Simulation summary

r2SCAN meta-GGA gives hexagonal AlB₂ (P6/mmm) an average DOS within approximately ±0.4 eV of the Fermi level of 0.117 states/eV per atom. DFT-LDA predicts that tetragonal Hf₂CN (P4/mmm) has an average DOS within approximately ±0.4 eV of the Fermi level of 0.218 states/eV per atom. GGA-PBEsol gives cubic LaPb₃Te₄ (Pm3̄m) (remark: doubtful) an average DOS within approximately ±0.4 eV of the Fermi level of 0.481 states/eV per atom and a ΔH_mix relative to LaTe (Fm3̄m) and PbTe (Fm3̄m) of 40.18 meV atom⁻¹. r2SCAN meta-GGA predicts that tetragonal TaMo (P4/mmm) ((3,3) superlattice) has an average DOS within approximately ±0.4 eV of the Fermi level of 0.651 states/eV per atom, an orientationally averaged unscreened plasma frequency of 6.673 eV, a Drude ħω_p (ab-plane component) of 7.211 eV, an unscreened plasma frequency along c of 5.439 eV, a ρ0λ averaged over transport directions of 8.009 10⁻¹⁶ Ω m² and a ρλ figure of merit for basal-plane transport of 6.853 10⁻¹⁶ Ω m². SCAN predicts that rock-salt SnAs (Fm-3m) (remark: doubtful) has an average DOS within approximately ±0.4 eV of the Fermi level of 0.330 states/eV per atom. GGA-PBEsol gives B1 NbC an average DOS within approximately ±0.4 eV of the Fermi level of 0.360 states/eV per atom, an orientationally averaged unscreened plasma frequency of 7.573 eV and a ρ0λ averaged over transport directions of 7.101 10⁻¹⁶ Ω m². r2SCAN meta-GGA predicts that hexagonal Na₅Mg (P6̄2m) has an average DOS within approximately ±0.4 eV of the Fermi level of 0.457 states/eV per atom and a ΔH_mix from the P63/mmc end members Na and Mg of 66.85 meV atom⁻¹. GGA-PBEsol predicts that δ-HfN has an average DOS within approximately ±0.4 eV of the Fermi level of 0.296 states/eV per atom, an orientationally averaged unscreened plasma frequency of 9.319 eV and a ρ0λ averaged over transport directions of 6.507 10⁻¹⁶ Ω m². Measurements on HfN (Fm-3m) find a plasma energy of 7.3 eV (film, 295 K, Drude-Lorentz fit to published optical spectra). GGA-PBEsol gives CsCl-type MgRh (Pm-3m) an average DOS within approximately ±0.4 eV of the Fermi level of 0.825 states/eV per atom, an arithmetic mean of the Voigt and Reuss shear moduli of 63.66 GPa, an isotropic Young's modulus in the Voigt–Reuss–Hill (VRH) scheme of 163.9 GPa, a stiffness matrix element C11 of 186.5 GPa, a stiffness matrix element C12 of 99.69 GPa and a stiffness matrix element C44 of 82.30 GPa. SCAN predicts that face-centered cubic Rh has an average DOS within approximately ±0.4 eV of the Fermi level of 1.266 states/eV per atom. GGA-PBE predicts that Ni2RuGa3 (P-3m1) has an average DOS within approximately ±0.4 eV of the Fermi level of 0.547 states/eV per atom. GGA-PBEsol predicts that RuRhAl2 (P4/mmm) (1 + 1 superlattice) (remark: doubtful) has an average DOS within approximately ±0.4 eV of the Fermi level of 0.408 states/eV per atom. LAK gives body-centered cubic Mo an average DOS within approximately ±0.4 eV of the Fermi level of 0.575 states/eV per atom. r2SCAN meta-GGA predicts that WC-type MoC has an average DOS within approximately ±0.4 eV of the Fermi level of 0.208 states/eV per atom, an orientationally averaged unscreened plasma frequency of 4.164 eV, a Drude ħω_p (ab-plane component) of 4.339 eV, an unscreened plasma frequency along c of 3.789 eV, a ρ0λ averaged over transport directions of 17.29 10⁻¹⁶ Ω m² and a ρλ figure of merit for basal-plane transport of 16.16 10⁻¹⁶ Ω m². PBE+SOC predicts that CsCl-type CoAl has an average DOS within approximately ±0.4 eV of the Fermi level of 0.419 states/eV per atom. LAK predicts that cubic Ru₃OsAl₄ (Im3̄m) has an average DOS within approximately ±0.4 eV of the Fermi level of 0.715 states/eV per atom and a ΔH_mix relative to OsAl (Pm3̄m) and RuAl (Pm3̄m) of 0.393 meV atom⁻¹.